Computed values

Task: estimate the hybrid DFT (HSE06) result for the Ga3IrY2 (10-10) surface in #194 (4.7 Å thick film).
Answer: work function 2.96 eV

Task: estimate the vdW-DF-cx result for a Nb-for-Zr substitution in ZrSe2Br2 in #12 (substitution level 1/10).
Answer: total spin magnetic moment of the cell 1 Bohr magnetons and maximum atom-resolved spin moment 0.640 Bohr magnetons

Task: estimate the DFT (PBEsol) result for the (001) surface of Al12Si in Im-3 (7.6 Å film).
Answer: work function 4.16 eV

Q: What does HSE06+D3(BJ) give for NbTeI3 in #13?
A: The theoretical minimum direct band gap is 1.306 eV.

Task: estimate the DFT (r2SCAN) result for neutral Ar at an interstitial site in Zr2CuNaF11 in #2 (supercell of 30 atoms).
Answer: maximum change in position of a host atom 0.701 angstrom

Task: estimate the DFT (r2SCAN) result for FeSc6Se2 in #189.
Answer: N(E) within ~0.2 eV of EF 1.009 states/eV per atom

Task: estimate the DFT (r2SCAN) result for the Ga2PtMg6 (10-10) surface in #189 (20.1 Å thick film).
Answer: surface formation energy 0.89 J m⁻²

In the lab, Te (P3121) shows an electron affinity of 4.6 eV.
Q: What does WC give for the trigonal Te (0001) surface in #152 (11.9 Å thick film)?
A: The electron affinity is 5.08 eV.

Task: estimate the DFT (r2SCAN) result for Zn2HgS2Se in #160.
Answer: unit cell dimension a 3.953 angstrom and cell parameter along the c axis 29.98 angstrom

In the lab, bulk YNbO4 (C2/c) shows a band gap of 4.4 eV (transmittance).
Task: estimate the hybrid DFT (HSE06) result for the (101) surface of tetragonal YNbO4 in I41/a (9.3 Å film) (remark: doubtful: the cells may differ in a second way, such as a distortion that only some of them made, so their differences needn't come from the stated change).
Answer: theoretical minimum direct band gap 5.415 eV

Q: What does DFT (r2SCAN) give for Cu2GaAlTe4 in I-4?
A: The unit cell dimension a is 6.041 angstrom and the cell parameter along the c axis is 12.00 angstrom.

Q: What does DFT (PBEsol) give for the CuSr2Ba (11-20) surface in #166 (4.3 Å thick film)?
A: The theoretical band-gap energy is 0.00 eV.

Q: What does DFT (PBEsol) give for the In2Ni4Sr (101) surface in #140 (13.8 Å thick film)?
A: The N(E) within ~0.2 eV of EF is 0.861 states/eV per atom.

Q: What does PBEsol+DMFT give for a Re-for-Mo substitution in MoSi2 in #62 (doped with 25% rhenium)?
A: The largest persistent d-electron local moment in the paramagnet is 0.000 Bohr magnetons and the max. d-shell μ_inst is 1.683 Bohr magnetons.

Task: estimate the BEEF-vdW result for the (100) surface of V3Ru4Ni in I4/mmm (10.5 Å film) (remark: doubtful: it includes the strain energy of another functional's geometry).
Answer: surface formation energy 2.52 J m⁻²

Q: What does DFT-LDA give for an isolated sheet of CdPbBr2I2 in #12 (layer count 4)?
A: The ionisation energy is 6.58 eV.

Q: What does DFT (PBEsol) give for MgZn4S4Te in R3m?
A: The enthalpy of formation is -0.81 eV per atom.

Q: What does rev-vdW-DF2 give for the Pd6Ca8Sr (0001) surface in #148 (12.0 Å thick film)?
A: The work function is 2.48 eV.

Q: What does DFT (r2SCAN) give for the (100) surface of BaAuAgGe2 in I-4m2 (6.9 Å film)?
A: The average nearest-neighbor distance is 2.740 angstrom, the film thickness measured between the outermost atomic centers is 4.967 angstrom and the minimum nearest-neighbour distance is 2.492 angstrom.

Task: estimate the AM05 result for the AlGa2NP2 (100) surface in #119 (5.5 Å thick film).
Answer: ionisation energy 4.88 eV

Task: estimate the PET-OMat-S+D3(BJ) (machine-learned potential) result for SnLi2F6 in #136.
Answer: volume 11.5 Å^3/atom

Task: estimate the EV93 result for Cs2SiH6 in P-3m1.
Answer: me* 0.46 m_e

Q: What does hybrid DFT (HSE06) give for the (100) surface of Pt2Cu in Cmcm (5.6 Å film)?
A: The theoretical band-gap energy is 0.00 eV.

Task: estimate the DFT (r2SCAN) result for CaBa2B2Se2S4 in #2.
Answer: hole eff. mass (directional harmonic avg.) 0.676 m_e and mixing energy relative to Ba2CaB2S6 and Ba2CaB2Se6 in the C2/m structure 4.817 meV per atom

Q: What does DFT (r2SCAN) give for neutral Sn on the Si site (site 2 of 4) in ordered Sn0.0625Si0.4375Ge0.5 in #38 (supercell of 32 atoms)?
A: The mean outward NN displacement Δr around the defect is 0.153 angstrom and the maximum change in position of a host atom is 0.159 angstrom.

Q: What does HISS give for the Al2GaV5 (100) surface in #139 (7.3 Å thick film)?
A: The theoretical band-gap energy is 0.00 eV.

Q: What does MS1 give for a slab model of the (11-20) surface of VScB4 (~8 Å thick, outermost Sc replaced by Y)?
A: The N(E) within ~0.2 eV of EF is 0.279 states/eV per atom.

Task: estimate the r²SCAN+rVV10 result for MgLa2Ni3Sb4 in P-4m2.
Answer: N(E) within ~0.4 eV of EF 0.353 states/eV per atom

Task: estimate the DFT (r2SCAN) result for a neutral Sr vacancy (next to 3 La, 12 Pt and 1 Sr) in Pt8LaSr3 in #8 (supercell of 36 atoms).
Answer: mean outward NN displacement Δr around the defect -0.074 angstrom and maximum change in position of a host atom 0.493 angstrom

Q: What does DFT (r2SCAN) give for neutral Sr on the Hf site in Hf2SrBa2O7 in #139 (supercell of 24 atoms)?
A: The mean outward NN displacement Δr around the defect is 0.148 angstrom and the maximum change in position of a host atom is 0.342 angstrom.

Task: estimate the hybrid DFT (HSE06) result for TlLiNa2Cl6 in #146 (remark: doubtful).
Answer: theoretical largest gap near EF 3.818 eV

Q: What does SOGGA give for a Pd-for-Al substitution in Al2Ru in #139 (doped with 5.56% palladium)?
A: The theoretical occupied-unoccupied gap is 0.000 eV.